[MS2] ordered Cs₀.₅Rb₀.₅NaS [P4mm, #99]: theoretical smallest direct gap = 3.077 eV
[HSE] trinickel aluminide [Fm-3m, #225]: volume = 11.0 Å³/atom
[r²SCAN] InHf₂N [R3m, #160]: density of states within about 0.2 eV of the Fermi level = 0.339 states/eV per atom, mean Fermi velocity = 5.321 10⁵ m/s, Drude plasma energy (mean over directions) = 4.053 eV, Drude plasma energy (in the basal plane) = 4.440 eV, Drude plasma energy (along c) = 3.141 eV, resistivity times mean free path, ρλ (mean over directions) = 17.25 10⁻¹⁶ Ω m²
[LDA (VWN)] PtCr₂ [Fd-3m, #227]: theoretical band gap = 0.00 eV
[PBEsol0] TaNaLi₂S₄ [P-42m, #111], (001)-plane biaxial strain: +4.5%: theoretical band gap = 4.88 eV
[rSCAN] HgRb₂GeSe₄ [I-42m, #121], (100)-plane biaxial strain: -0.5%: energy relative to the unstrained cell = 0.377 meV/atom, mean in-plane stress, positive in tension = -0.289 GPa
[PBEsol+DMFT] LaCoNiAs2 [I-4m2], -3% uniaxial strain along [001]: largest lasting moment of a d shell in the paramagnet = 0.426 μB, largest instantaneous moment of a d shell = 1.409 μB, mass enhancement of the quasiparticles = 1.523
[r²SCAN+D3(BJ)] Ga₂CuAsS₂ [I-4m2, #119]: volume = 19.7 Å³/atom
[AM05] Mn₆SSe₂Te₃ [Pm, #6] (remark: not the ground state): net moment = 2.48 μB/atom
[HSE] ordered Ba₀.₅Ca₀.₅NiSi [P4mm, #99]: elastic constant C33 = 28.76 GPa, elastic constant C44 = 19.69 GPa, Poisson's ratio (Hill average) = 0.211, longitudinal speed of sound in a polycrystal = 3.695 km/s, transverse speed of sound in a polycrystal = 2.236 km/s, elastic Debye temperature = 258.4 K
[GGA-PBEsol] ordered K₀.₅Rb₀.₅GaTe₂ [I422, #97]: bulk modulus = 20 GPa
[HSE12] ordered InP₀.₂Sb₀.₈ [I-4, #82]: theoretical band gap = 0.63 eV
[r²SCAN] TaNbAsP [Pc], +1.5% biaxial strain in the (010) plane: lowest optical phonon at the zone centre (negative if imaginary) = 116.5 cm⁻¹
[r²SCAN] Rb₂PoBr₆ [I4/m, #87]: hole mass (harmonic mean over directions) = 1.631 m_e
[HSE] PdBaP [P6₃/mmc, #194], keeping the BaCuP lattice: theoretical band gap = 0.00 eV
[r²SCAN] La₂Mg [Cmcm, #63], +1% (001) biaxial strain, out-of-plane dimension fixed: mean distance to the nearest neighbour = 3.456 Å, shortest distance from La to its first shell of neighbours = 3.443 Å, longest distance from La to its first shell of neighbours = 4.204 Å
[r²SCAN] Au₅Ta [C2/m, #12]: volume = 17.6 Å³/atom
[r²SCAN] ZnMg₂Se₂Te [I-4m2, #119] (remark: without LO-TO splitting): top optical phonon = 322 cm-1
[r²SCAN] SiO2 [Ibam], -3.6% biaxial strain in the (010) plane: static permittivity = 4.6; vs experimental value: unstrained SiO2 (amorphous, fused quartz): static permittivity = 3.9 (at 1 MHz)
[r²SCAN] Ti₆Zr₃CN₂ [C2/m, #12]: volume = 15.4 Å³/atom
[GGA-PBEsol] MgHgS2 [Cm]: energy of formation = -0.81 eV/atom
[GGA-PBEsol] VLiN₂ [I-42d, #122]: mean electron mass = 0.61 m_e
[DFT-LDA] MgCd2ZnSe4 [P3m1]: hole mass (harmonic mean over directions) = 0.238 m_e
[r²SCANh] Sr₃SSe₂ [P-3m1, #164]: theoretical band gap = 3.24 eV
[OFR2] Ta3Ti3Ge2Si [P-62m]: density of states within about 0.2 eV of the Fermi level = 0.802 states/eV per atom
[PBEsol+D4] AlGaNSb [Pmn2₁, #31]: energy of formation = -0.21 eV/atom
[B3PW91] BiLaNa₂Se₄ [P2/m, #10]: volume = 28.1 Å³/atom
[r²SCAN+D3(BJ)] monoclinic strontium monoaluminate: energy of formation = -3.35 eV/atom; vs experimental value: formation enthalpy = -2325 kJ/mol (298 K, Barin's thermochemical tables)
[HISS] Ta3Sb [Pm-3m]: theoretical band gap = 0.00 eV; vs experimental value: Ta3Sb (Pm-3n): band gap = 0 eV (a metal, no gap)
[WC] TaIrAl [I4mm]: density of states within about 0.2 eV of the Fermi level = 0.603 states/eV per atom, mean Fermi velocity = 4.143 10⁵ m/s
[PET-OMAD-S (machine-learned potential)] CaZn2Al2 [Fmmm]: volume = 18.7 Å³/atom
[GGA-PBEsol] SnB₂TiS₆ [R-3, #148] (remark: doubtful: the gap is so narrow that the bands may be crossed or inverted): theoretical band gap = 0.12 eV